1. zinc-blende HgTe: PBEsol+D3(BJ) G_VRH 13.45 GPa, aggregate Young's modulus Y (VRH) 36.88 GPa, C11 57.29 GPa, C12 42.82 GPa, C44 20.35 GPa, isotropic Poisson ratio (VRH) 0.371; vs experimental value: shear modulus = 14.6 GPa (290 K, Hill average from single-crystal stiffnesses), Young's modulus = 39.4 GPa (290 K, Hill average from single-crystal stiffnesses), C11 = 54.8 GPa (zincblende, 290 K), C12 = 36.76 GPa (single crystal, 290 K, ultrasonic), C44 = 21.2 GPa (300 K), Poisson's ratio = 0.344 (isotropic average of measured elastic constants)
2. Mn2ZrSnO6 in R3: rigid-ion Morse (force field) (remark: not the ground state) G_VRH 90.91 GPa, aggregate Young's modulus Y (VRH) 231.7 GPa, highest phonon frequency at q = 0 for the cell used in the calculation 837.3 cm⁻¹, mixing energy relative to MnZrO3 and MnSnO3 in the R3c structure 0.695 meV atom⁻¹, isotropic Poisson ratio (VRH) 0.274, longitudinal acoustic velocity (polycrystalline average) 7.154 km/s
3. Cs2IBr in P4/mmm: r2SCAN G_VRH 4.80 GPa, aggregate Young's modulus Y (VRH) 12.49 GPa, isotropic Poisson ratio (VRH) 0.301, longitudinal acoustic velocity (polycrystalline average) 2.165 km/s, transverse sound velocity v_t of the polycrystalline aggregate 1.155 km/s, θ_D from the mean sound velocity 101.3 K
4. Ni2CuAg3 in Amm2: MACE-MPA-0 (machine-learned potential) G_VRH 39.89 GPa, aggregate Young's modulus Y (VRH) 106.5 GPa, highest phonon frequency at q = 0 for the cell used in the calculation 196.4 cm⁻¹, mixing energy relative to NiCu2 and NiAg2 in the I4/mmm structure 40.23 meV atom⁻¹, isotropic Poisson ratio (VRH) 0.335, longitudinal acoustic velocity (polycrystalline average) 4.112 km/s